First-principles data

Calculations on tungsten tantalum vanadium carbide (W2TaVC2) (space group Cm) with HSE06 yield an atomic volume of 12.3 Å^3/atom. Calculations on intermetallic CdLaCuGa2 (space group I-4m2) with SOGGA11 yield an atomic volume of 21.6 Å^3/atom. With HSE06, we obtain for lanthanum mercury sulfide (LaHgS2) (space group Pmma) an atomic volume of 25.3 Å^3/atom. Calculations on bulk Janus 3R-MoSSe (pressurized to 4 GPa) with r2SCAN+D3(BJ) yield an atomic volume of 17.9 Å^3/atom. With r2SCAN+D3(BJ), we obtain for Hf2SnSe4Te2 (space group C2/m) an atomic volume of 28.1 Å^3/atom. With LDA, we obtain for YHBrI (space group P63mc) (-1% strain applied along the [0001] axis) an atomic volume of 22.4 Å^3/atom. Calculations on SrPbO3 (space group I4/mcm) with LDA yield an atomic volume of 14.6 Å^3/atom. Experimentally, SrPbO3 (Pnma) has a volume of 14.54 Å³/atom (diffraction). With WC, we obtain for intermetallic Y2CuGa (space group Fm-3m) an atomic volume of 21.3 Å^3/atom. Calculations on Ba2Te2SeS (space group P1) with PBEsol yield an atomic volume of 35.1 Å^3/atom. With r2SCAN, we obtain for Cd5S3Te2 (space group C2) an atomic volume of 28.9 Å^3/atom. Calculations on kesterite Cu2ZnGeS4 (space group I-4) with PBEsol yield an atomic volume of 18.2 Å^3/atom. With r2SCANh, we obtain for ordered Hg0.4Zn0.6Se0.8Te0.2 (space group R3m) (pressurized to 8 GPa) an atomic volume of 23.6 Å^3/atom. With rigid-ion Morse (force field), we obtain for ordered Sn0.75Ge0.25O2 (space group P-4m2) (-2% equibiaxial strain in (110)) an atomic volume of 12.2 Å^3/atom. With HSE06, we obtain for intermetallic Ni2PtPd (space group P4/mmm) an atomic volume of 13.6 Å^3/atom. Calculations on Y2O (space group Fddd) with HSE12 yield an atomic volume of 20.1 Å^3/atom. Calculations on PbMg2S2Se (space group Cmc21) with r2SCAN yield an atomic volume of 27.0 Å^3/atom. With MS-PBEl, we obtain for intermetallic MgNi2In (space group P63/mmc) an atomic volume of 15.1 Å^3/atom. Calculations on cesium rubidium gold phosphide (CsRb2Au3P2) (space group R-3m) with PET-OMAD-S+D3(BJ) (machine-learned potential) yield an atomic volume of 26.4 Å^3/atom. With r2SCAN, we obtain for Mg5ZnTe6 (space group P-31m) an atomic volume of 25.9 Å^3/atom. With SCAN+rVV10, we obtain for calcium lead fluoride (CaPbF6) (space group Fm-3m) (pressurized to 6 GPa) an atomic volume of 18.3 Å^3/atom. Calculations on ordered GaTe0.75Se0.25 (space group Pm) with r2SCAN+D3(BJ) yield an atomic volume of 29.0 Å^3/atom. With r2SCAN+rVV10, we obtain for lutetium niobium oxide (LuNbO4) (space group Cmc21) an atomic volume of 12.8 Å^3/atom. With r2SCAN, we obtain for InGaAl2P3Sb (space group Cm) an atomic volume of 23.6 Å^3/atom. Calculations on Rb2K2BeAsP (space group R3m) (-3% uniaxial strain along [11-20]) with r2SCAN+D4 yield an atomic volume of 34.6 Å^3/atom. With SCAN+rVV10, we obtain for ordered InP0.4As0.4Sb0.2 (space group R3m) an atomic volume of 28.1 Å^3/atom. Calculations on L12 PtPd3 (space group Pm-3m) (-1% equibiaxial strain in (001)) with LDA yield an atomic volume of 14.2 Å^3/atom. With r2SCAN, we obtain for strontium titanium nitride (SrTiN2) (space group P4/nmm) an atomic volume of 14.6 Å^3/atom. Calculations on CeCoGe3 (space group I4mm) (-0.5% uniaxial strain along [100]) with r2SCAN+SOC yield an atomic volume of 17.8 Å^3/atom. In the lab, unstrained CeCoGe3 (I4mm) shows a volume of 18.34 Å³/atom (diffraction). Calculations on ordered Cd0.75Hg0.25Te (space group R3m) (pressurized to 1 GPa) with r2SCAN yield an atomic volume of 34.5 Å^3/atom. Calculations on B19 TiAu (space group Pmma) (+1.5% biaxial strain in the (001) plane) with r2SCAN+rVV10 yield an atomic volume of 16.9 Å^3/atom. When unstrained TiAu (Pm-3m) is measured, the volume is 17.23 Å³/atom (diffraction). With PBEsol, we obtain for intermetallic Ni5Ag3 (space group Cmmm) an atomic volume of 12.7 Å^3/atom. With PET-OMat-S (machine-learned potential), we obtain for rhombohedral perovskite LaGaO3 (+2.4% strain applied along the [1-100] axis) an atomic volume of 12.3 Å^3/atom. Experiment gives unstrained LaGaO3 (R-3c) a volume of 11.91 Å³/atom (diffraction).